cotunnite-type SnCl2 (space group Pnma)
functional: PBEsol
formation energy from the elements: -1.05 eV atom⁻¹
measured: formation enthalpy = -328 kJ/mol (298 K)

alpha-SeO$_{2}$
functional: PET-OMATPES (a learned potential that was trained on r²SCAN), at its own relaxed structure and not DFT's
formation energy from the elements: -0.69 eV atom⁻¹
measured: formation enthalpy = -230 kJ/mol (298 K)

Li$_{2}$In$_{2}$GeSe$_{6}$ (space group #9)
functional: B3LYP
formation energy from the elements: -0.84 eV atom⁻¹

Nd$_{3}$Ga$_{3}$Ge$_{2}$O$_{10}$S$_{3}$ (space group #190)
functional: r²SCAN+D4
formation energy from the elements: -2.39 eV atom⁻¹

MgNb2O6 (space group Pbcn)
functional: PBE+D3
formation energy from the elements: -2.76 eV atom⁻¹
measured: formation enthalpy = -2576 kJ/mol, or -2.966 eV/atom (powder, DSC heat of reaction of MgO with Nb2O5)

Tl$_{2}$CdSnSe$_{4}$ (space group #121)
functional: RPBE
formation energy from the elements: -0.45 eV atom⁻¹

Ti2AlC MAX phase (space group P63/mmc)
functional: vdW-DF3-opt2
formation energy from the elements: -0.76 eV atom⁻¹

C15 HoRh$_{2}$
functional: RPBE
formation energy from the elements: -0.74 eV atom⁻¹

B3 AlSb
functional: optB88-vdW
formation energy from the elements: -0.26 eV atom⁻¹
measured: formation enthalpy = -50.2 kJ/mol

Ni$_{3}$(BO$_{3}$)$_{2}$ kotoite
functional: PBEsol
formation energy from the elements: -1.44 eV atom⁻¹

wolframite InTaO$_{4}$
functional: revTPSS
formation energy from the elements: -2.35 eV atom⁻¹

MgZn2-type HfAl$_{2}$
functional: r²SCAN0
formation energy from the elements: -0.56 eV atom⁻¹

skutterudite Ru₄PrP₁₂
functional: vdW-DF2
formation energy from the elements: -0.49 eV atom⁻¹

Rh$_{2}$O$_{3}$ (space group #167)
functional: HSEsol
formation energy from the elements: -0.95 eV atom⁻¹
measured: Rh2O3 (phase not stated): formation enthalpy = -383 kJ/mol (298 K)

Sm4GaSbS9 (space group Aea2)
functional: vdW-DF3-opt2
formation energy from the elements: -1.66 eV atom⁻¹

D023 ZrAl$_{3}$
functional: PET-MAD (a learned potential that was trained on r²SCAN), at its own relaxed structure and not DFT's
formation energy from the elements: -0.51 eV atom⁻¹
measured: formation enthalpy = -0.5348 eV/atom (D023 tetragonal (tI16), 298 K, solution calorimetry in liquid Al)